Simulation summary

Formula & Space group & System & Theory & Result & measured \\
\hline
LaYTe6 & Amm2, #38 & +2.4% biaxial strain in the (001) plane & PBE+D3(BJ) & avg. in-plane stress (+ = tension) 3.061 GPa & - \\
aluminum antimonide & Pa-3, #205 & - & r2SCAN+D3(BJ) & Poisson's ratio (Voigt–Reuss–Hill average) 0.230; Vickers hardness HV from an empirical formula 5.670 GPa; longitudinal wave speed cL in a polycrystal 4.802 km/s; polycrystalline transverse sound velocity 2.844 km/s; Debye temperature ΘD from the average sound velocity 314.2 K & AlSb (F-43m): Poisson's ratio = 0.26 (polycrystal, 298 K), Knoop hardness = 4 GPa, longitudinal speed of sound = 4.91 km/s, transverse speed of sound = 2.84 km/s; AlSb (zincblende, F-43m): Debye temperature = 292 K (300 K) \\
TaWMoP3 & P3m1, #156 & - & PET-OMAD-S (machine-learned potential) & V/N 14.6 Å^3/atom & - \\
TiWO5 & Pm, #6 & at 2.5 GPa & MACE-MPA-0 (machine-learned potential) & V/N 12.3 Å^3/atom & - \\
Ta2NbSi6 & C222 & +1.2% uniaxial strain along [010] & DFT-PBEsol & V/N 14.5 Å^3/atom & - \\
InAg3O2 & Pmma & - & DFT-PBE & N(E) within ~0.4 eV of EF 0.170 states/eV per atom & - \\
PtNiGeSi & P21/m, #11 & - & DFT-PBE & calculated bandgap energy 0.00 eV & - \\
GeSiN2O & Cm, #8 & +2.4% uniaxial strain along [001] & DFT-PBE & calculated Eg^dir 3.481 eV & - \\